- rhombohedral ordered AlP0.5As0.5 [#160]: DFT (PBE) theoretical energy band gap 1.38 eV
- orthorhombic PdAuIn8 [#21]: r2SCAN meta-GGA theoretical energy band gap 0.00 eV
- anatase-type ZrO2 [I41/amd], +1% biaxial strain in the (001) plane: B3LYP theoretical energy band gap 5.75 eV; vs lab value: unstrained ZrO2 (phase not stated): band gap 5.68 eV
- aluminum antimonide (AlSb): TASK theoretical energy band gap 2.16 eV; vs lab value: band gap 1.63 eV (zincblende)
- trigonal gallium antimonate (GaSbO4) [#152]: HSE06@PBE theoretical energy band gap 3.89 eV
- orthorhombic sodium hydroxide (NaOH) [#57]: DFT (PBE) theoretical energy band gap 3.37 eV
- tetragonal InHgO [#123]: DFT-LDA theoretical energy band gap 0.00 eV
- monoclinic ordered Sc0.75Ga0.25N [#12]: HSE06 hybrid DFT theoretical energy band gap 1.59 eV
- GaAl3N4 [Cm], -0.5% biaxial strain in the (001) plane: DFT (PBEsol) theoretical energy band gap 3.50 eV; vs lab value: Al0.75Ga0.25N (alloy, wurtzite, P63mc): band gap 5.25 eV (film, 300 K, deep-UV photoluminescence)
- orthorhombic MoReS2Te2 [#44], +2.4% equibiaxial strain in (001), other strain components zero: DFT (PBEsol) theoretical energy band gap 0.00 eV
- HfO2 [P42/nmc], at 10 GPa: GW (G0W0 from PBE) theoretical energy band gap 6.30 eV; vs lab value: HfO2 (phase not stated): band gap 5.6 eV (approximate, gate dielectric)
- monoclinic PZT 50/50 (Pb2ZrTiO6) [#8]: HSE06 hybrid DFT theoretical energy band gap 3.87 eV
- cubic bismuth dioxide (BiO2) [#225]: WC theoretical energy band gap 0.00 eV; vs lab value: BiO2 (monoclinic, C2/c): optical gap 2.0 eV (powder, UV-Vis diffuse reflectance)
- orthorhombic ordered TaAs0.5P0.5 [#44], ε_[010] = +1%, uniaxial: DFT (PBE) theoretical energy band gap 0.00 eV
- monoclinic Ti2SiTe6 [#12], +2% equibiaxial strain in (001), other strain components zero: rev-vdW-DF2 theoretical energy band gap 0.00 eV
- Ti2CrSi6 [C222]: r2SCAN meta-GGA theoretical energy band gap 0.00 eV
- orthorhombic Hf2ZrNbO8 [#25], (001) in-plane biaxial strain of -2%: DFT (PBE) theoretical energy band gap 0.00 eV
- WO3 [Pm-3m]: r2SCAN meta-GGA theoretical energy band gap 0.61 eV; vs lab value: WO3 (P21/c): band gap 2.8 eV (approximate)
- monoclinic GaAlO3 [#8], (001) in-plane biaxial strain of -0.75%: PBE+D4 theoretical energy band gap 3.21 eV; vs lab value: GaAlO3 (alloy, R-3c): band gap 6.45 eV (film, XPS energy-loss onset)
- tetragonal Sr2PbSnO6 [#87], under 6 GPa: HSE06 hybrid DFT theoretical energy band gap 2.31 eV
- trigonal BiAlPAs [#156], constrained to the InAlPAs lattice: HSE06 hybrid DFT theoretical energy band gap 0.00 eV
- orthorhombic BaPbZr2O6 [#38], (001) in-plane biaxial strain of +4.5%: DFT (PBE) theoretical energy band gap 2.91 eV
- wurtzite indium antimonide, +1.5% strain along [1-100], no Poisson relaxation: DFT-LDA theoretical energy band gap 0.00 eV; vs lab value: unstrained InSb (sphalerite, F-43m): band gap 0.17 eV (300 K, direct)
- rutile-type CaBr2 [P42/mnm]: DFT (PBE) theoretical energy band gap 4.44 eV
- trigonal ordered Ga0.5Al0.5N [#156], (0001) in-plane biaxial strain of -2.4%: HSE06@PBE theoretical energy band gap 3.94 eV
- rhombohedral BiSbSe2Te [#160]: GLLB-SC theoretical energy band gap 0.23 eV; vs lab value: BiSbSe2Te (tetradymite solid solution, R-3m): band gap 0.3 eV (77 K, scanning tunneling spectroscopy)
- orthorhombic titanium monosilicide (TiSi) [#65], -4.5% equibiaxial strain in (001), other strain components zero: optB88-vdW theoretical energy band gap 0.00 eV; vs lab value: unstrained TiSi (Pnma): band gap 0 eV (metallic, no gap)
- orthorhombic In2GaAl2Sb5 [#44]: HSE06@PBE theoretical energy band gap 1.00 eV
- InBPAs [P3m1]: SCAN theoretical energy band gap 0.00 eV
- tetragonal SrAl2HfO6 [#123], under 1.5 GPa: DFT (PBEsol) theoretical energy band gap 2.06 eV
- Li6O2ClBr [P4/mmm]: GW (G0W0 from PBE) theoretical energy band gap 6.67 eV
- hexagonal WHfS2Te2 [#187]: DFT (PBE) theoretical energy band gap 0.00 eV